PBEsol+D3 run on Ga5AlP2As4 [R3, #146] finished: theoretical Eg^dir = 0.907 eV
revPBE run on mercury zinc sulfide (HgZn5S6) [P3m1, #156] finished: theoretical Eg^dir = 0.927 eV
r2SCAN+rVV10 run on tin zinc oxide (Sn3ZnO4) [Pmm2, #25], under biaxial strain of -0.75% in the (001) plane finished: theoretical Eg^dir = 1.829 eV
GW (G0W0@PBE) run on RbNbO3 [Amm2], on the lattice of KNbO3 finished: theoretical Eg^dir = 3.823 eV
MS2 run on cubic In2Ge2O7 finished: theoretical Eg^dir = 1.387 eV [lab value: In2Ge2O7 (C2/m): band gap 4.43 eV]
HSE06@PBE run on tantalum oxide (Ta2O5) [Cm, #8], +2.25% [001]/[010] shear strain finished: theoretical Eg^dir = 5.124 eV [lab value: unstrained Ta2O5 (Amm2): band gap 4.0 eV (powder, diffuse reflectance)]
DFT (PBE) run on ordered Ge0.1Si0.9 [R3m, #160], under biaxial strain of -1.5% in the (0001) plane finished: theoretical Eg^dir = 1.552 eV
DFT (PBE) run on HfPtS4 [P2/m], -1% uniaxial strain along [100] finished: theoretical Eg^dir = 0.911 eV
PBE0 run on LuScSi2O7 [C2, #5] finished: theoretical Eg^dir = 7.399 eV
PBE0@PBE run on cesium telluride (Cs2Te3) [Cmc21, #36] finished: theoretical Eg^dir = 1.568 eV
r2SCAN+rVV10 run on AlB5P6 [Pm, #6] finished: theoretical Eg^dir = 0.743 eV
DFT (PBE) run on magnesium cadmium zinc oxide (Mg2CdZn3O6) [R3, #146], uniaxial strain ε = -1.2% along [0001] finished: theoretical Eg^dir = 1.326 eV
GW (G0W0@PBE) run on CdZnTe2 [P-4m2] finished: theoretical Eg^dir = 1.651 eV
PBE0 run on ordered Mg0.5Cd0.5Br2, 2D sheet finished: theoretical Eg^dir = 5.554 eV
optB88-vdW run on ScAl2BN4 [Pm, #6] finished: theoretical Eg^dir = 3.246 eV
HSE06@PBE run on SnGe3Si2N8 [Pm, #6], uniaxial strain ε = -0.8% along [010] finished: theoretical Eg^dir = 3.617 eV
DFT-LDA run on indium gallium arsenide (InGa2As3) [Imm2, #44], 0.5 GPa (remark: doubtful: the gap is so narrow that the bands may be crossed or inverted) finished: theoretical Eg^dir = 0.107 eV
revTPSS run on TlReS4 [I41/amd], at 2 GPa finished: theoretical Eg^dir = 0.905 eV
HSE06 hybrid DFT run on Sc8AlInN10 [P2/m], +1.5% biaxial strain in the (001) plane (remark: doubtful: the step to a band edge, which was taken from another method's bands, may not hold here) finished: theoretical Eg^dir = 1.361 eV
HSE06 hybrid DFT run on scandium tantalum oxide (ScTaO4) [Cmmm, #65], -3% (100) biaxial strain, out-of-plane dimension fixed finished: theoretical Eg^dir = 4.118 eV
HSE06 hybrid DFT run on wurtzite InN [P63mc] finished: theoretical Eg^dir = 0.661 eV [lab value: band gap 0.7 eV (300 K, direct)]
MS2 run on 21R-SiC [R3m] finished: theoretical Eg^dir = 3.270 eV [lab value: SiC (cubic, F-43m): smallest direct gap 6.0 eV (300 K)]
r2SCAN meta-GGA run on hafnium platinum silicide (HfPtSi) [F-43m, #216] finished: theoretical Eg^dir = 2.432 eV
r2SCAN+D3(BJ) run on cubic K2SiF6, uniaxial strain ε = +1.6% along [001] finished: theoretical Eg^dir = 8.088 eV [lab value: unstrained K2SiF6 (Fm-3m): optical gap 9.6 eV (powder, 7.3 K, exciton peak in synchrotron VUV luminescence excitation spectrum)]